[DFT-PBEsol] Ba2SbNbTe6 (P-3m1, #164), pressurized to 1 GPa: average volume per atom = 32.3 Å³ per atom
[MEAM (force field)] NiAl (R-3m), +0.8% uniaxial strain along [1-100]: average volume per atom = 12.9 Å³ per atom [experiment: unstrained NiAl (Pm-3m): volume 11.96 Å³/atom (diffraction)]
[DFT-PBEsol] AuPb4 (Ccce, #68): average volume per atom = 28.2 Å³ per atom
[DFT (LDA)] orthorhombic germanium telluride (remark: doubtful): average volume per atom = 25.4 Å³ per atom [experiment: GeTe (Fm-3m): volume 26.81 Å³/atom (diffraction)]
[DFT-PBE] simple cubic tin: average volume per atom = 29.5 Å³ per atom [experiment: Sn (I41/amd): volume 27.05 Å³/atom (diffraction)]
[GFN1-xTB (tight binding)] Cu3BrI2 (Cm, #8), atomic ordering with Cm symmetry: average volume per atom = 28.0 Å³ per atom
[DFT (r2SCAN)] Ta2NbC3 (P-62c): average volume per atom = 12.2 Å³ per atom
[DFT-PBEsol] TlAlAs2 (P4/mmm, #123): average volume per atom = 21.4 Å³ per atom
[DFT-PBE] Nb3WSi8 (Immm, #71): average volume per atom = 14.5 Å³ per atom
[DFT-PBE] Ba2SbVO6 (P4/mmm, #123), AFM, alternating (100) planes: average volume per atom = 13.9 Å³ per atom
[PET-OMat-S+D3(BJ) (machine-learned potential)] stannite CZTSe, biaxially strained by +1.5% in the (100) plane: average volume per atom = 23.1 Å³ per atom [experiment: unstrained Cu2ZnSnSe4 (I-42m): volume 22.93 Å³/atom (diffraction)]
[GFN1-xTB (tight binding)] BP (P-6m2): average volume per atom = 15.9 Å³ per atom [experiment: BP (F-43m): volume 11.77 Å³/atom (diffraction)]